{"compound": "ordered CrW0.5Mo0.5N2", "space_group": "P3m1, trigonal", "system": "-2% biaxial strain in the (0001) plane", "method": "PBE", "volume [Å^3/atom]": 9.0}
{"compound": "rocksalt zirconium nitride", "space_group": "Fm-3m, cubic", "method": "r²SCAN", "volume [Å^3/atom]": 12.1, "experiment": "volume 11.99 Å³/atom (diffraction)"}
{"compound": "Dy4Co3Ga16 intermetallic", "space_group": "P4/mmm, tetragonal", "method": "PBE", "volume [Å^3/atom]": 17.5}
{"compound": "perovskite-type rubidium niobate", "space_group": "Amm2, orthorhombic", "system": "+1% biaxial strain in the (001) plane", "method": "PBEsol", "volume [Å^3/atom]": 13.6, "experiment": "unstrained RbNbO3 (Amm2): volume 13.63 Å³/atom (300 K, diffraction)"}
{"compound": "Y2ScAlO6", "space_group": "P-6m2", "system": "at 9 GPa", "method": "SevenNet-l3i5 (machine-learned potential)", "volume [Å^3/atom]": 12.4}
{"compound": "hafnium tantalum carbide (HfTa2C3)", "space_group": "I4/mmm, tetragonal", "system": "+1.6% uniaxial strain along [100]", "method": "PBEsol", "volume [Å^3/atom]": 11.4}
{"compound": "LaSbTe", "space_group": "P4/nmm", "method": "MACE-MPA-0 (machine-learned potential)", "volume [Å^3/atom]": 31.8}
{"compound": "fcc iron", "space_group": "Fm-3m, cubic", "method": "r²SCAN", "remark": "not the ground state; doubtful", "volume [Å^3/atom]": 12.1, "experiment": "volume 11.58 Å³/atom (diffraction)"}